{"compound": "NbWS₃Se", "space_group": "P3m1", "system": "tantalum at the tungsten position (Ta_W), substituted fraction x = 1/4", "method": "PBE+D3(BJ)", "unit-cell edge length a [angstrom]": 3.278, "unit-cell edge length c [angstrom]": 12.11, "average distance from the dopant site to its 6 nearest neighbors [angstrom]": 2.510, "relative change in volume per atom [%]": 1.216}
{"compound": "epsilon-HfH₂", "method": "PBE+SOC", "average volume per atom [Å³ per atom]": 8.7, "expt.": "volume 8.77 Å³/atom (diffraction)"}
{"compound": "MnPdTe2", "space_group": "P-3m1", "method": "PBEsol", "unit-cell edge length a [angstrom]": 4.127, "unit-cell edge length c [angstrom]": 5.692, "volumetric mass density [g/cm³]": 8.237, "average nearest-neighbor distance [angstrom]": 2.768, "minimum atomic pair distance r_min [angstrom]": 2.761}
{"compound": "In₃P₂As(112̄0) slab", "space_group": "P3m1", "system": "8.3 Å thin film", "method": "revPBE+D3(BJ)", "ionization potential (IP) [eV]": 5.00}
{"compound": "Ga₃PAsSb", "space_group": "P3m1", "system": "neutral gallium antisite on the arsenic site (Ga_As), 24 atoms/cell", "method": "LDA", "near-Fermi-level density of states (DOS, window half-width ≈ 0.4 eV) [states/eV per atom]": 0.209}
{"compound": "HfTaNb₄N₆ (hafnium tantalum niobium nitride)", "space_group": "Pm", "system": "neutral tantalum antisite on the niobium site (Ta_Nb) (site 1 of 4), 24 atoms/cell", "method": "PBEsol", "near-Fermi-level density of states (DOS, window half-width ≈ 0.4 eV) [states/eV per atom]": 0.276}
{"compound": "GeSiO4", "space_group": "P21", "system": "(100) surface, 8.8 Å film", "method": "HSE06@PBE", "CBM depth below vacuum [eV]": 3.80}
{"compound": "Sr₃CrN₃ (strontium chromium nitride)", "space_group": "P6₃/m", "system": "(0001) slab, 10.5 Å thin film", "method": "PBEsol", "remark": "doubtful", "CBM depth below vacuum [eV]": 2.17}
{"compound": "W2MoSi6", "space_group": "C2/m", "system": "(110) surface, 8.5 Å film", "method": "r2SCAN", "electron work function [eV]": 4.64}
{"compound": "Pb₅S₃Te₂(112̄0) slab", "space_group": "R3̄m", "system": "8.6 Å thin film", "method": "PBEsol", "CBM depth below vacuum [eV]": 3.63}
{"compound": "SiO2", "space_group": "P1", "system": "B substituting for Si (site 4 of 4), 1 in 8", "method": "HSE06@PBE", "calculated widest band gap in the vicinity of the Fermi level [eV]": 5.181, "calculated E_LUMO − E_HOMO [eV]": 2.148, "total spin moment per cell [μB]": 1, "largest on-site spin moment [μB]": 0.277, "expt.": "undoped SiO2 (phase not stated): band gap 9.0 eV (300 K)"}
{"compound": "NaAlI₄ (sodium aluminum iodide)", "space_group": "Pnma", "system": "magnesium at the sodium position (Mg_Na), substituted fraction x = 1/4", "method": "PBEsol", "total spin moment per cell [μB]": 1, "largest on-site spin moment [μB]": 0.179}
{"compound": "intermetallic Ir₃PtAg₄", "space_group": "P6̄m2", "method": "PET-OMat-S (machine-learned potential)", "θ_D from the mean sound velocity [K]": 262.7}
{"compound": "LuSH", "space_group": "P4/nmm", "system": "neutral hydrogen vacancy (V_H), 24 atoms/cell", "method": "r2SCAN", "average outward relaxation of the first-neighbor shell around the defect [angstrom]": 0.006, "maximum atomic displacement in the host lattice [angstrom]": 0.067}
{"compound": "HfZrGe₂O₈", "space_group": "C2", "system": "neutral hafnium antisite on the germanium site (Hf_Ge) (site 1 of 2), 24 atoms/cell", "method": "PW91", "calculated widest band gap in the vicinity of the Fermi level [eV]": 4.162, "calculated E_LUMO − E_HOMO [eV]": 4.162}
{"compound": "2H-TaS₂", "space_group": "P6₃/mmc", "method": "PBE+D3(BJ)", "remark": "doubtful", "near-Fermi-level density of states (DOS, window half-width ≈ 0.4 eV) [states/eV per atom]": 0.619}
{"compound": "SnSi5C4Ge2", "space_group": "P3m1", "method": "PBEsol", "near-Fermi-level density of states (DOS, window half-width ≈ 0.4 eV) [states/eV per atom]": 0.186}
{"compound": "B1 PbSe(110) slab", "system": "11.0 Å thin film", "method": "PBE", "average nearest-neighbor distance [angstrom]": 2.982, "slab thickness between the outermost nuclei [angstrom]": 8.645, "minimum atomic pair distance r_min [angstrom]": 2.935}
{"compound": "Ta3Sn", "space_group": "Pm-3n", "system": "Hf substituting for Ta, 8.33% Hf", "method": "PBEsol", "remark": "doubtful: the average over energy may be far from the value at the Fermi level itself, and can even change the other way", "near-Fermi-level density of states (DOS, window half-width ≈ 0.4 eV) [states/eV per atom]": 0.983}
{"compound": "KAgSiO₃(001) slab", "space_group": "C2/c", "system": "10.0 Å thin film", "method": "PBE+D3(BJ)", "calculated smallest direct gap [eV]": 2.354}
{"compound": "Zr₃CN(0001) slab", "space_group": "R3̄", "system": "15.8 Å thin film", "method": "PBEsol", "near-Fermi-level density of states (DOS, window half-width ≈ 0.2 eV) [states/eV per atom]": 0.688}
{"compound": "Si₄GeC₃", "space_group": "P4̄3m", "system": "antimony at the silicon position (Sb_Si), substituted fraction x = 1/16", "method": "PET-OMat-S (machine-learned potential)", "energy of substitution [eV]": 2.36}
{"compound": "C16 Zr2Ni", "space_group": "I4/mcm", "system": "(101) surface, 8.2 Å film", "method": "PW91", "near-Fermi-level density of states (DOS, window half-width ≈ 0.2 eV) [states/eV per atom]": 1.253}
{"compound": "CdCl₂ (cadmium chloride)", "space_group": "R3̄m", "system": "2D slab, thickness 1 layer", "method": "r²SCAN+D4", "formation enthalpy [eV/atom]": -1.38}